DFT results

At the HSE06 level, lanthanum copper oxytelluride (LaCuOTe) (P4/nmm, no. 129) shows a calculated E_g of 2.21 eV. In experiments on it, the band gap is 2.4 eV (indirect).
At the r²SCAN level, Na₃AlAs₂ (sodium aluminum arsenide) (Ibam, no. 72) (temperature: 300, carriers: electrons, doping: 19) shows a ratio of the maximum n-type power factor along the best axis to the worst-axis power factor at the same carrier concentration (AMSET, 300 K) of 1.9, a ZT at optimal n-type doping (T = 300 K, assumed κ_L) of 0.23, an electron deformation potential of 2.9 eV and an ion-clamped dielectric constant passed to AMSET of 6.4.
According to PBEsol, yttrium nickel borocarbide (YNi₂B₂C) (I4/mmm, no. 139) has a bulk modulus K of 200 GPa. In experiments on it, the bulk modulus is 200 GPa (298 K, compression under pressure).
According to r²SCAN, ZrCuSi₂ (zirconium copper silicide) (P4/nmm, no. 129) (spin-orbit: if heavy) has a phonon-limited resistivity at 300 K along the most conductive direction (r2SCAN, with any spin-orbit correction) of 19.25 micro-ohm cm, a resistivity along the most resistive direction divided by that along the least resistive (r²SCAN, any spin-orbit correction included) of 1.87, a phonon-limited resistivity at 77 K from the Ziman formula (r2SCAN, including any spin-orbit correction) of 2.14 micro-ohm cm, a (1/ρ)(dρ/dT) of the phonon-limited resistivity at 300 K in r2SCAN with any SOC correction of 0.400 % per K, a Drude scattering time τ at 300 K of 11.7 fs and a ħω_p (r²SCAN) of 4.29 eV.
According to Meep, on r2SCAN with the gap of HSE06, Mg₂ZnS₃ (magnesium zinc sulfide) (Cmc2₁, no. 36) has a flat-lens zone efficiency at λ = 365 nm of 74.4 %.
According to HSE06, Cu2Ga2Se3S (C2) has a mean atomic volume of 21.3 Å3/atom.
According to HSE06, Mg2ZnO3 (P-3m1) has a net magnetic moment μ of 0.00 μ_B/atom.
According to DD-RSH-CAM with spin-orbit coupling, InSbF₆ (R3̄, no. 148) has a calculated E_g of 5.65 eV.
According to r²SCAN, Sc₆CN₂ (C2/m, no. 12) has a bulk modulus K of 101 GPa.
According to r²SCAN, Ti2ReRh (Fm-3m) has a net magnetic moment μ of 0.00 μ_B/atom.
According to HSE06, spinel ZnGa2O4 (Fd-3m) (temperature: 300, grain: 10) has a phonon thermal conductivity in the direction of highest conductivity at 300 K from HSE06 Boltzmann transport calculations of 23.42 W/mK, an orientation-averaged phonon thermal conductivity at 300 K excluding phonon-isotope scattering (BTE with the HSE06 hybrid functional) of 23.78 W/mK, a fractional four-phonon scattering rate Γ_4/Γ_tot of heat-carrying phonons at 300 K from the HSE06 Boltzmann transport equation (BTE) of 3.8 %, a Λ at κ_cum/κ_L = 0.5 (HSE06 phonon BTE, 300 K) of 182.2 nm, an a-axis lattice thermal conductivity at 300 K (BTE, HSE06) of 23.42 W/mK and a HSE06-BTE κ_l ∥ b at 300 K of 23.42 W/mK. When it is measured, the thermal conductivity is 19.46 W/(m K) (polycrystal, 295 K).
At the r2SCAN, of the electrons alone, at long wavelengths level, monocalcium gallate (CaGa₂O₄) (P2₁, no. 4) shows a birefringence magnitude of 0.041 and a RI of 1.809. Experimentally, CaGa2O4 (phase not stated) has a refractive index of 1.778 (at 589 nm, greatest principal value).